First-principles data

tetragonal Hf3Sc3Ru4Ga2 intermetallic [I4/mmm, no. 139] by DFT (LDA) -> density of states N(E) averaged over approximately EF ± 0.4 eV 0.353 states/eV per atom
RbEuS2 [R-3m], Se substituting for S, 1 in 14 by DFT-PBEsol -> density of states N(E) averaged over approximately EF ± 0.4 eV 1.353 states/eV per atom, spin polarization P close to the Fermi level 97.20 %, M_tot per cell 42 μ_B, highest spin moment of any atom 6.350 μ_B
rhombohedral TaIr17Al54 intermetallic [R3m, no. 160] by r²SCAN+SOC -> density of states N(E) averaged over approximately EF ± 0.4 eV 0.176 states/eV per atom
tetragonal Pt2AuCu9 intermetallic [P4/mmm, no. 123] by v2-sregTM -> density of states N(E) averaged over approximately EF ± 0.4 eV 0.330 states/eV per atom
Zr3CoPtNiAl3 [P3], neutral Zr-on-Al antisite, 27-atom cell by DFT-PBEsol -> density of states N(E) averaged over approximately EF ± 0.4 eV 0.604 states/eV per atom
tetragonal tantalum vanadium tungsten silicide TaV2W2Si10 [I4/mmm, no. 139], Mo substitutional on W (Mo_W), Mo doping level: 12.5% by HISS -> density of states N(E) averaged over approximately EF ± 0.4 eV 0.210 states/eV per atom
orthorhombic Ti2NbSn intermetallic [Ama2, no. 40] by DFT-PBEsol -> density of states N(E) averaged over approximately EF ± 0.4 eV 1.370 states/eV per atom
tetragonal hafnium telluride Hf3Te2 [I4/mmm, no. 139], Ti substitutional on Hf (Ti_Hf) (10-fold site), Ti doping level: 16.7% by HSE06+D3(BJ) -> density of states N(E) averaged over approximately EF ± 0.4 eV 0.416 states/eV per atom
tetragonal LaIr2GeSi [I4mm, no. 107] by DFT-PBEsol -> density of states N(E) averaged over approximately EF ± 0.4 eV 0.399 states/eV per atom
tetragonal niobium rhodium silicide NbRh5Si [P4/mmm, no. 123], neutral Si-on-Rh antisite defect (Si_Rh) (11-fold site), 28 atoms per supercell by r²SCAN+SOC -> density of states N(E) averaged over approximately EF ± 0.4 eV 0.619 states/eV per atom
tetragonal MgZr2Al intermetallic [P4/mmm, no. 123] by r²SCAN+rVV10 -> density of states N(E) averaged over approximately EF ± 0.4 eV 0.716 states/eV per atom
orthorhombic Hf2V2C3N [Pmmm, no. 47], neutral vanadium-site vacancy (v_V) (next to 4 C and 2 N), 32 atoms per supercell by rev-vdW-DF2 -> density of states N(E) averaged over approximately EF ± 0.4 eV 0.466 states/eV per atom
TiAu2 [I4/mmm], Lu substituting for Au, 1 in 18 by DFT (r2SCAN) -> density of states N(E) averaged over approximately EF ± 0.4 eV 0.560 states/eV per atom, spin polarization P close to the Fermi level 42.49 %, M_tot per cell 8.58 μ_B, highest spin moment of any atom 0.946 μ_B
rhombohedral hafnium titanium carbide HfTiC2 [R3m, no. 160] by BEEF-vdW -> density of states N(E) averaged over approximately EF ± 0.4 eV 0.161 states/eV per atom
orthorhombic strontium manganese platinum phosphide Sr2MnPt7P3 [F222, no. 22], S substitutional on P (S_P) (4-fold site), 1-in-6 replacement by DFT-PBEsol -> density of states N(E) averaged over approximately EF ± 0.4 eV 0.343 states/eV per atom, spin polarization P close to the Fermi level 14.79 %, M_tot per cell 9.393 μ_B, highest spin moment of any atom 4.086 μ_B
Cu4O3 [I41/amd] by DFT-PBEsol -> density of states N(E) averaged over approximately EF ± 0.4 eV 0.444 states/eV per atom, spin polarization P close to the Fermi level 3.57 %, highest spin moment of any atom 0.260 μ_B; vs lab value: ordered moment 0.46 μB (for Cu, on Cu²⁺, the only magnetic site, by neutron diffraction, on a natural single crystal)